r2SCAN+SOC run on L12 LaPb3 (space group Pm-3m) (remark: doubtful: it includes the strain energy of another functional's geometry) finished: formation energy = -0.59 eV atom⁻¹ [experiment: formation enthalpy = -229 kJ/mol (give or take 0.022, at 300 K, by direct isoperibol calorimetry)]
MACE-MPA-0 (machine-learned potential) run on Sn2PbGeSi4O16 (space group Cm) finished: formation energy = -2.04 eV atom⁻¹